DFT results

Ba2PdO2N in Immm
functional: r2SCAN meta-GGA
volume: 17.7 Å³/atom

high-temperature tetragonal NbO(PO4)
functional: HSE06 hybrid DFT
volume: 12.2 Å³/atom
lab value: NbO(PO4) (P4/n): volume 11.97 Å³/atom (diffraction)

AcSBr in R-3m
functional: r2SCAN meta-GGA
volume: 32.3 Å³/atom

ScGeSe in P-3m1
functional: HSE06+D3
volume: 22.0 Å³/atom